Crystal & Symmetry & System & Method & Remark & Result & measured \\
\hline
Ca₄Y₇Bi₄NbS₈ (011̄1) surface & P3m1 & - & r2SCAN meta-GGA & on the Ca2Y3Bi2S4 side of (01−11), next to Ca and Nb & dissociative chemisorption energy of H₂ with fragments on neighbouring sites at the r²SCAN level -0.14 eV & - \\
Co₃Pt & P2/m & - & r2SCAN meta-GGA & - & theoretical density 12.66 g/cm^3; cohesive energy 4.99 eV atom⁻¹; DOS at the Fermi level 0.838 per eV per atom & - \\
RaHfSe₃ & P6₃/mmc & - & r2SCAN meta-GGA & - & theoretical density 7.21 g/cm^3; cohesive energy 4.96 eV atom⁻¹ & - \\
GaVI2Cl & Cmcm & - & r2SCAN+rVV10 & - & heat of formation -0.83 eV atom⁻¹ & - \\
Ba₃Tm₄O₉ & R32 & - & HSE06 hybrid DFT & 4f levels left out & calculated lowest direct bandgap 4.86 eV & - \\
Mg24Zn4CrV3O32 & Fmmm & - & r2SCAN+U, under hydrostatic pressure & - & bulk modulus under hydrostatic pressure 172 GPa & - \\
CsAgHfSe₂S & Pnma & - & r2SCAN+rVV10 & another defect is cheaper & minimum site-exchange energy of two unlike atoms 1.66 eV & - \\
MnZr(BO₃)₂ (0001) surface & R3̄ & alt. termination & r2SCAN+U & may be polar & surface energy σ 2.08 J/m^2 & - \\
LiBeGa₄SbAs₄ & I4̄ & - & HSEsol & - & calculated lowest direct bandgap 1.73 eV; calculated band gap including spin-orbit coupling 1.43 eV; theoretical density 5.20 g/cm^3; decomposition energy (negative if stable) 56 meV per atom & - \\
Pb2Hf2Ge11O30 & P-31m & - & HSE06 hybrid DFT & - & calculated band gap including spin-orbit coupling 2.70 eV & - \\
Lu₄Sc₄GaAl₇O₂₄ & P1̄ & - & HSE06 hybrid DFT & - & theoretical density 6.51 g/cm^3; decomposition energy (negative if stable) 48 meV per atom & - \\
Nb₈Si₁₁As₅ & Pmm2 & - & r2SCAN meta-GGA & - & shear modulus μ 118 GPa; Young's modulus of elasticity 287 GPa & - \\
Ca6N2Te3 & R-3c & - & HSEsol & - & heat of formation -1.48 eV atom⁻¹ & - \\
Ag₂MoO₄ & Cmcm & - & r2SCAN+rVV10 & - & average volume per atom 14.8 A^3/atom & Ag2MoO4 (Fd-3m): volume = 14.45 Å³/atom (298 K, diffraction) \\
Ta₂SiC₃ & R3m & - & r2SCAN meta-GGA & - & theoretical density 10.60 g/cm^3; decomposition energy (negative if stable) 326 meV per atom; cohesive energy 7.47 eV atom⁻¹; DOS at the Fermi level 0.30 per eV per atom & - \\
B₂AsP & P4̄m2 & - & HSE06 hybrid DFT & - & calculated electronic band gap 1.79 eV & - \\
Li₂MgHfZrN₄ & P2/c & start: r²SCAN & G₀W₀@r2SCAN & - & smallest vertical quasi-particle gap at the G₀W₀ level with an r²SCAN reference 2.72 eV; energy of the minimum direct gap above Eg in r²SCAN-based G₀W₀ 0.13 eV & - \\
Ba₂Cd₃O₅ & Immm & - & r2SCAN meta-GGA & - & theoretical density 7.02 g/cm^3; decomposition energy (negative if stable) 51 meV per atom; cohesive energy 3.99 eV atom⁻¹ & - \\
HfW₂O₈ & C2/c & - & r2SCAN meta-GGA & - & compression modulus 68 GPa & HfW2O8 (α, P213): bulk modulus = 69 GPa (298 K) \\
Zr₃NbMoMnGe₃ & Pmn2₁ & - & r2SCAN meta-GGA & - & theoretical density 7.58 g/cm^3; decomposition energy (negative if stable) 46 meV per atom; cohesive energy 5.56 eV atom⁻¹; DOS at the Fermi level 0.44 per eV per atom & - \\
AgNi₂CoO₆ & C2/m & - & r2SCAN+U+rVV10 & - & compression modulus 110 GPa & - \\
Cu2SeI & R3m & - & rev-vdW-DF2 & - & net spin moment 0.00 μ_B/atom & - \\
BaHf₆N₈ & P2/c & - & r2SCAN+rVV10 & - & γ (most stable face and termination) 0.83 J/m^2 & - \\
Sc₃Ge₂Sb & Pmmn & - & r2SCAN+rVV10 & - & average volume per atom 21.0 A^3/atom & - \\
AgTaS₂ & P6₃mc & - & r2SCAN+rVV10 & - & heat of formation -0.87 eV atom⁻¹ & - \\
ScCo2Al & Fm-3m & (110) surface & r2SCAN meta-GGA & - & WF 4.29 eV & - \\
Cd3SiO4F2 & Pnma & - & HSE06 hybrid DFT & - & calculated lowest direct bandgap 3.68 eV; calculated band gap including spin-orbit coupling 3.68 eV; theoretical density 5.62 g/cm^3; decomposition energy (negative if stable) -18 meV per atom & - \\
Tl₂V₃HS₆ & P6₃/mcm & - & r2SCAN+rVV10 & - & theoretical density 5.63 g/cm^3; cohesive energy 4.20 eV atom⁻¹; DOS at the Fermi level 0.107 per eV per atom & - \\
NdTaO4 & P21/c & - & r2SCAN meta-GGA & - & heat of formation -3.48 eV atom⁻¹ & - \\
Mg₂Ti₄N₃ & R3̄m & - & r2SCAN meta-GGA & - & heat of formation -1.33 eV atom⁻¹ & - \\
La2Pd6B & R-3m & - & r2SCAN meta-GGA & - & theoretical density 9.79 g/cm^3; decomposition energy (negative if stable) 10 meV per atom; cohesive energy 5.06 eV atom⁻¹; DOS at the Fermi level 0.24 per eV per atom & - \\
RbMgF₃ & Cmcm & - & r2SCAN+rVV10 & - & Wulff-averaged surface energy 0.38 J/m^2; fraction of the Wulff shape covered by the predominant {hkl} family 51 %; degree of flatness of the equilibrium particle shape 1.95; Wulff shape elongation 1.01; sphericity (Wulff construction) 0.82; ΔEf (5 nm particle) -3.468 eV atom⁻¹ & - \\